## Na2NbBiO6 (space group R3)
HSE06@PBE results
calculated minimum vertical band gap: 2.936 eV

## cubic RbF (space group Fm3̄m), under uniaxial strain of +1% in the [110] direction
GW (G0W0@PBE) results
calculated minimum vertical band gap: 9.508 eV
experiment: unstrained RbF (Fm-3m): band gap = 10.4 eV

## trigonal ordered MoS₁.₅Se₀.₅ (space group P3m1)
LDA results
calculated minimum vertical band gap: 1.334 eV

## beta-Ge₃N₄
PBE0@PBE results
calculated minimum vertical band gap: 4.051 eV

## tetragonal SnO₂ (space group I4₁/amd), keeping the TiO₂ lattice
r2SCAN results
calculated minimum vertical band gap: 4.783 eV
experiment: unstrained SnO2 (rutile, P42/mnm): band gap = 3.7 eV (0 K)

## BaSrTi2O6 (space group R3m), +2% biaxial strain in the (0001) plane, other dimensions held
PBEsol results
calculated minimum vertical band gap: 2.278 eV
experiment: BaSrTi2O6 (alloy, Pm-3m): smallest direct gap = 3.96 eV (film, optical transmittance)

## triclinic Cd₂B₂O₅ (space group P1̄), under biaxial strain of +1.5% in the (010) plane, other dimensions fixed
PBE+D3 results
calculated minimum vertical band gap: 2.352 eV

## tetragonal ScNbO₄ (space group P4̄m2), at a pressure of 12 GPa
PBE+SOC results
calculated minimum vertical band gap: 2.300 eV
experiment: ScNbO4 (monoclinic wolframite-type, P2/c) at ambient pressure: band gap = 4.8 eV (powder, UV-vis diffuse reflectance)